MgCuAgAu in F-43m by r²SCAN → calculated E<sub>gap</sub> with SO coupling 0.00 eV
Y<sub>4</sub>NiIn in F-43m by r²SCAN → enthalpy of formation -0.39 eV atom⁻¹
Rb4ScPa3Te8 in R-3m by r2SCAN+rVV10 → rubidium 4p occupation number per atom 6.0, mean energy of the filled rubidium 4p states measured from the valence band edge -12.72 eV, scandium 3d occupation number per atom 1.7, mean energy of the filled scandium 3d states measured from the valence band edge -3.02 eV, protactinium 6d occupation number per atom 2.6, protactinium 5f occupation number per atom 1.9
niobium pentaiodide in P2<sub>1</sub>/c by r2SCAN+rVV10 → atomic volume 37.9 Å³/atom [expt.: NbI5 (P-1): volume 37.95 Å³/atom (diffraction)]
CCPS in P2<sub>1</sub>/c by r2SCAN+rVV10 → atomic volume 19.7 Å³/atom [expt.: CuCrP2S6 (Pc): volume 19.53 Å³/atom (diffraction)]
K2MgCl4 in I4/mmm by r2SCAN+rVV10 → m<sub>e</sub>* 0.43 m_0
Y3Mg3RhZn2 in P-62m by r²SCAN → yttrium 4d occupation number per atom 2.4, band center ε_4d − E<sub>F</sub> of occupied Y states -1.52 eV, rhodium 4d occupation number per atom 8.8, band center ε_4d − E<sub>F</sub> of occupied Rh states -2.16 eV, zinc 3d occupation number per atom 9.9, band center ε_3d − E<sub>F</sub> of occupied Zn states -7.19 eV
Ti4ZnC2Bi in P-6m2 by r²SCAN → interband ε<sub>2</sub> at 3 eV 12, interband ε<sub>2</sub> at 5 eV 11
NiSc<sub>7</sub>Br<sub>12</sub> in R-3 by r2SCAN+rVV10 → electron effective mass for density of states calculations 3.8 m_0, conduction band effective density of states N<sub>c</sub> at 300 K 1.9e+20 cm^-3, energy offset of the next same-spin conduction band 0.02 eV, exchange splitting between the conduction band minima of the two spin channels 0.01 eV, valence-band hole effective mass 6.2 m_0, density-of-states mass m<sub>d</sub>* for holes 3.0 m_0
Mn<sub>2</sub>RuGe in F-43m, 99Ru Mössbauer parameters by r²SCAN → ruthenium isomer shift referenced to metallic ruthenium -0.40 mm/s, signed quadrupole coupling constant (QCC) of Ru 0.02 mm/s, zz component of the Ru electric-field-gradient tensor in its principal axis system 0.26 ×10²¹ V/m², Ru-site field-gradient asymmetry parameter 0.00
Ca<sub>2</sub>Pd<sub>3</sub>Bi<sub>4</sub> in I4/mmm by r2SCAN+rVV10 → NN Pd–Bi separation 2.64 Å, NN Ca–Pd separation 3.16 Å, NN Ca–Bi separation 3.33 Å
Tl<sub>2</sub>CuPdF<sub>6</sub> in I4/mmm by HSE → calculated E<sub>g</sub> 3.18 eV